According to PBE, ZrMoMnOs in I-4m2, #119 has a cell parameter a of 4.474 Å, a lattice constant c of 6.282 Å, a mass per unit volume of 11.42 g/cm³ and an average nearest-neighbor distance of 2.733 Å.
At the PBE level, OsCoSi4 in Cmce, #64 shows a formation energy per atom of -0.35 eV/atom.
At the PBE level, AgInOTe in P3m1 shows a cell volume per atom of 23.4 Å3/atom.
At the PBE level, MnHg in Pm-3m, #221 (using the MnPd cell parameters) shows a total magnetic moment per atom of 1.65 μB/atom.
According to PBE, ordered AlP0.5Sb0.5 in P3m1, #156 has a mass per unit volume of 3.400 g/cm³, an average nearest-neighbor distance of 2.471 Å, a cell parameter a of 4.131 Å, a lattice constant c of 6.831 Å and a mean Al-site bond distance (CN = 4) of 2.545 Å.
At the PET-OMAD-S (machine-learned potential) level, Zr4C3N in R-3m, #166 (under biaxial strain of -1.5% in the (0001) plane) shows a cell volume per atom of 12.2 Å3/atom.
At the PBEsol level, ordered Hf0.5Zr0.5SiO4 in I-4, #82 (uniaxial strain ε = -2% along [001]) shows a calculated smallest valence-to-conduction band gap at the same k-point of 4.529 eV.
According to PET-OMat-S (machine-learned potential), rock-salt thulium monophosphide has a cell volume per atom of 21.8 Å3/atom.
According to PBE, GeZn2O3 in P3m1 has a conduction-band effective mass of 0.28 m_e.
At the PBEsol level, SrCaNi5Zn5 in Cmm2, #35 shows an electronic DOS in a window of about ±0.4 eV centered on the Fermi energy of 0.590 states/eV per atom.
As measured, MnSO4 (Cmcm) has a = 5.267, b = 8.046, c = 6.848 Å (diffraction, on the paper's own axes). As measured, MnSO4 (α, Cmcm) has a density of 3.47 g/cm³ (X-ray density, from lattice constants). At the r²SCAN level, alpha-manganous sulfate (moments aligned ferromagnetically) shows a cell parameter a of 5.280 Å, a unit-cell edge length b of 8.050 Å, a lattice constant c of 6.780 Å, a mass per unit volume of 3.480 g/cm³ and an average nearest-neighbor distance of 1.577 Å.
At the PBEsol level, PbSb2O6-type SrSb2O6 in P-31m shows a calculated smallest valence-to-conduction band gap at the same k-point of 3.237 eV.
Experiment gives unstrained InGaZnO4 (amorphous) an electron mass of 0.34 m_e. According to PBE, indium gallium zinc oxide (InGaZnO4) in R3m, #160 (under biaxial strain of -2% in the (0001) plane) has a conduction-band effective mass of 0.19 m_e.
According to PBE, Fe2Co4InSi in R-3m, #166 (under biaxial strain of +1% in the (0001) plane) has a cell volume per atom of 12.4 Å3/atom.
According to PET-OMat-S (machine-learned potential), MgYAuIn in F-43m, #216 has a cell volume per atom of 22.4 Å3/atom.
According to r²SCAN, Si8C3Ge5 in Pm (at 4 GPa) has an electronic DOS in a window of about ±0.4 eV centered on the Fermi energy of 0.114 states/eV per atom.
At the PET-OMat-S (machine-learned potential) level, MgCd3Te4 in Cm (Cm order with 46% unlike pairs) shows a formation energy per atom of -0.57 eV/atom.
When AlPO4 (phase not stated) is measured, the formation enthalpy is -1733.8 kJ/mol (single crystal, 298 K). At the r²SCAN level, aluminium orthophosphate (AlPO4) in I-4, #82 shows a formation energy per atom of -2.85 eV/atom.
At the PET-OMat-S (machine-learned potential) level, ordered W0.5Mo0.5Co3 in P-6m2, #187 (under biaxial strain of +1% in the (0001) plane) shows an E_strain of 3.479 meV per atom and a mean in-plane normal stress in the tension-positive convention of 4.830 GPa.
According to PET-OMat-S (machine-learned potential), W3SiC4 in P-43m, #215 has a formation energy per atom of 0.47 eV/atom.
At the r2SCAN+rVV10 level, Cu2InGaO4 in P-3m1 (+2.4% biaxial strain in the (10-10) plane) shows a cell volume per atom of 12.4 Å3/atom.
According to PBEsol, CuMnO2 in P-1, #2 has a conduction-band effective mass of 0.86 m_e.
In experiments on unstrained ZnS (F-43m), the highest zone-centre phonon is 278 cm⁻¹ (at 16 K, by Raman scattering). At the Stillinger-Weber (force field) level, zinc-blende ZnS (sheared by +2.25% between the [001] and [110] axes) (remark: without LO-TO splitting) shows a highest optical phonon frequency at Γ of 475 1/cm.
At the TASK level, ordered Al0.5Ga0.5Sb in P-4m2, #115 shows a reciprocal of the direction-averaged inverse hole effective mass of 0.147 m_e.
According to MACE-MPA-0 (machine-learned potential), ordered AlSe0.5S0.5 in Pmn21, #31 (remark: doubtful: it relaxed to a cell whose proportions differ from the given one's by over 8%) has a cell volume per atom of 25.2 Å3/atom.
According to r²SCAN, Au2Se3 in Fdd2 has a cell volume per atom of 23.8 Å3/atom.
At the PBE level, distrontium copper trioxide (Sr2CuO3) in Immm, #71 shows a formation energy per atom of -2.08 eV/atom.
According to PBEsol, Sc5AlN6 in P-6m2, #187 has a K_0 of 174 GPa.
According to AM05, Hf5Ti3N8 in C2/m (+3.6% shear strain between [010] and [001]) has a calculated VBM–CBM gap of 0.00 eV.
At the PET-OMat-S (machine-learned potential) level, Fe4CoPtNi2 in P4mm, #99 shows an elastic constant C11 of 130.3 GPa, an elastic constant C12 of 208.2 GPa, an elastic constant C13 of 132.7 GPa, an elastic constant C33 of 257.6 GPa and an elastic constant C44 of 91.77 GPa.
At the HSEsol level, Sr2CaO3 in P-3m1, #164 (under biaxial strain of -1.2% in the (0001) plane) shows a calculated VBM–CBM gap of 4.76 eV.
At the r²SCAN level, indium monobismuthide (InBi) in P4/nmm, #129 shows an electronic DOS in a window of about ±0.2 eV centered on the Fermi energy of 0.259 states/eV per atom.